First-principles data

PbCl2-type BaI₂ / r²SCANh / calculated least direct gap 4.41 eV
cubic NaClO₃ / PBE+D3 / calculated least direct gap 5.57 eV
alpha-Mg3Bi2 (P-3m1) / rVV10 / elastic constant C33 65.9 GPa / elastic constant C44 10.5 GPa / elastic constant C66 13.2 GPa
C15 YFe₂ / vdW-DF-cx / spin moment of Y 0.28 μB / spin moment of Fe 1.75 μB; vs experiment: ordered moment = 1.77 μB (MgCu2 type, for Fe)
triclinic Hg₇InS₆Cl₅ (P1̄) / DFT-PBEsol / volume 25.3 Å³/atom; vs experiment: volume = 25.02 Å³/atom (293 K, diffraction)
BiTeI (P3m1) / r²SCAN+rVV10 / highest phonon at Γ with LO-TO splitting 156 cm⁻¹
NaCl-type SrO / r²SCAN+D4 / isotropic shear modulus 60.8 GPa / isotropic Young's modulus 150 GPa / isotropic Poisson's ratio 0.237 / elastic constant C11 188 GPa / elastic constant C12 48.8 GPa / elastic constant C13 48.8 GPa; vs experiment: shear modulus = 59 GPa (cubic, 293 K, polycrystal average from single-crystal data), Young's modulus = 143 GPa (cubic, polycrystal, 293 K), Poisson's ratio = 0.212 (300 K, Hill average of single-crystal elastic constants), C11 = 170 GPa (298 K), C12 = 45 GPa (NaCl type, single crystal, 298 K)
hexagonal LuCo₃B₂ (P6/mmm) / r²SCAN0 / lattice constant a 5.087 Å / lattice constant c 2.973 Å; vs experiment: a = 4.959, c = 3.035 Å (diffraction)
yttrium aluminum garnet (Y₃Al₅O₁₂) / SCAN / isotropic shear modulus 114 GPa / isotropic Young's modulus 286 GPa / isotropic Poisson's ratio 0.248 / elastic constant C11 340 GPa / elastic constant C12 113 GPa / elastic constant C13 113 GPa; vs experiment: shear modulus = 115.7 GPa (ceramic), Young's modulus = 280 GPa (garnet, single crystal, average from measured elastic constants, Brillouin scattering), Poisson's ratio = 0.25 (garnet, single crystal, average from measured elastic constants, Brillouin scattering), C11 = 333 GPa (cubic), C12 = 111 GPa (single crystal, 300 K)
orthorhombic BaZnF₄ (Cmc2₁) / r²SCAN+rVV10 / formation energy -3.45 eV/atom
monoclinic WO₃ (P2₁/c) / r²SCAN0 / volume 13.3 Å³/atom; vs experiment: volume = 13.24 Å³/atom (diffraction)
orthorhombic LiNiPO₄ (Pnma) / r²SCAN0 / lattice constant a 9.980 Å / lattice constant b 5.818 Å / lattice constant c 4.647 Å; vs experiment: a = 10.03, b = 5.847, c = 4.677 Å (olivine, orthorhombic, single crystal, 300 K, Pnma setting, neutron diffraction, on the paper's own axes)